DFT results

At the r²SCAN+U level, Ba5VMo4O20 (P-1, triclinic) shows a density of 4.78 g/cc and a decomposition energy ΔEd (compound minus competing phases) of 46 meV/atom. At the r2SCAN level, OsGa2 (Fddd, orthorhombic) shows a compression modulus of 202 GPa. According to an optimally tuned hybrid with spin-orbit coupling, La2AgPO2 (P63/mmc, hexagonal) has a computed energy band gap of 1.08 eV. At the r2SCAN level, Ti4Re2OsPd (P4/mmm) shows a net magnetization of 0.00 Bohr magnetons per atom. According to r2SCAN, Zr13N14 (C2/m) has a density of 6.44 g/cc, a cohesive energy per atom of 7.06 eV/atom and a DOS at the Fermi level of 0.281 per eV per atom. At the r2SCAN level, a (001) slab of Li7AlNb2O10 (P-1, triclinic) shows a valence band maximum below the vacuum level of 6.25 eV. According to r2SCAN, Dy10TiSi9O34 (Cm) has a self-trapping energy EST of a hole of 1.44 eV and a hole polaron level above the VBM of 3.23 eV. At the r2SCAN level, NdRuO3 perovskite shows a density of 7.97 g/cc and a decomposition energy ΔEd (compound minus competing phases) of 49 meV/atom. According to r2SCAN, Na3Bi2O6 (C2, monoclinic) has a ΔHf of -1.37 eV/atom. According to HSE06, Bi8Mo4O23(O2) (P1) has a computed energy band gap of 2.74 eV. According to r2SCAN, a (02-21) slab of Sc2SnO (P3121, trigonal) has a specific surface energy of 1.09 J/m^2. As measured, SrZrO3 (Pnma) has a volume of 13.79 Å³/atom (diffraction). At the r²SCAN+rVV10 level, cubic SrZrO3 (Pm-3m) shows a cell volume per atom of 14.2 A^3/atom.